DFT results

Be on Al's site in AgAlSeS in Pna21 was studied in r2SCAN+rVV10, against HSE06's band edges, where its EA − EV of the dopant equals 0.48 eV and its ionisation energy of the defect's deepest level with respect to the closer band edge equals 0.48 eV. Al4BGaLa6O24Sc4 in I-4c2 was studied in hybrid DFT (HSE06), where its calculated band gap equals 4.72 eV. Within G0W0 from r2SCAN, cubic AsB in F-43m is found to have a one-shot GW band gap of 2.06 eV. In experiments on it, the band gap is 1.82 eV (cubic (zinc blende), single crystal, 300 K, UV-visible absorption). Within r2SCAN+rVV10, Bi2OSr4 in I4mm is found to have an elongation ratio of the Wulff shape of 1 and a weighted surface energy of the Wulff shape of 0.66 J/m2.